With DFT (PBEsol), we obtain for 2H delafossite cuprous aluminate a B_0 of 184 GPa. As measured, CuAlO2 (R-3m) has a bulk modulus of 200 GPa (high-pressure X-ray diffraction).